Simulation summary

wurtzite InP [#186] was studied in r2SCAN+rVV10, where its bulk modulus B equals 70 GPa. When InP (zincblende, F-43m) is measured, the bulk modulus is 71.1 GPa (ultrasonic). Within DFT-r2SCAN, AgZn2Al [R-3m] is found to have a bulk modulus B of 96 GPa. Within DFT-r2SCAN, triclinic Ca3LaCr2Ti2O12 [#1] is found to have a bulk modulus B of 194 GPa. cubic MgMo2O4 [#227] was studied in r2SCAN+U, where its bulk modulus B equals 158 GPa. Within r2SCAN+U, orthorhombic CoTe2O5 [#62] is found to have a bulk modulus B of 52 GPa. Within DFT-r2SCAN, tetragonal AgZn2AlS4 [#121] is found to have a bulk modulus B of 75 GPa. Within DFT-r2SCAN, orthorhombic KCuHfS3 [#63] is found to have a bulk modulus B of 45 GPa. hexagonal Y3Sc2Sb3 [#193] was studied in DFT-r2SCAN, where its bulk modulus B equals 72 GPa. Within r2SCAN+U, Co2Te3O8 [C2/c] is found to have a bulk modulus B of 53 GPa. In the lab, Co2Te3O8 (C2/c) shows a bulk modulus of 40 GPa (powder, synchrotron X-ray diffraction in neon). Within r2SCAN+U, cadmium thiogallate (CdGa2S4) is found to have a bulk modulus B of 44 GPa. Within r2SCAN+D4, monoclinic Sb2C4O5F12 [#15] is found to have a bulk modulus B of 10 GPa. orthorhombic Sb2Se5 [#43] was studied in r2SCAN+rVV10, where its bulk modulus B equals 18 GPa. KPN2 [I-42d] was studied in DFT-r2SCAN, where its bulk modulus B equals 151 GPa. Within DFT-r2SCAN, monoclinic FeCo6 [#12] is found to have a bulk modulus B of 204 GPa. Within r2SCAN+rVV10, stannite-type Cu2ZnGeTe4 is found to have a bulk modulus B of 57 GPa. orthorhombic Lu2Se2S [#71] was studied in r2SCAN+rVV10, where its bulk modulus B equals 54 GPa. Within DFT-r2SCAN, tetragonal HfCuGeAs [#129] is found to have a bulk modulus B of 130 GPa. Within r2SCAN+U, orthorhombic CuFeO(PO4) [#62] is found to have a bulk modulus B of 152 GPa. Within r2SCAN+U, triclinic Ba2V2O7 [#2] is found to have a bulk modulus B of 47 GPa. Within DFT-r2SCAN, Ti3MoC4 [R-3m] is found to have a bulk modulus B of 286 GPa. MnNi4 [Cmmm] was studied in DFT-r2SCAN, where its bulk modulus B equals 195 GPa. CrNbO4 [I41md] was studied in DFT-r2SCAN, where its bulk modulus B equals 225 GPa. When CrNbO4 (alloy, P42/mnm) is measured, the bulk modulus is 180 GPa. tetragonal CuGa2AsTe2 [#119] was studied in r2SCAN+rVV10, where its bulk modulus B equals 63 GPa. Within r2SCAN+rVV10, tetragonal Na3PS4 is found to have a bulk modulus B of 29 GPa.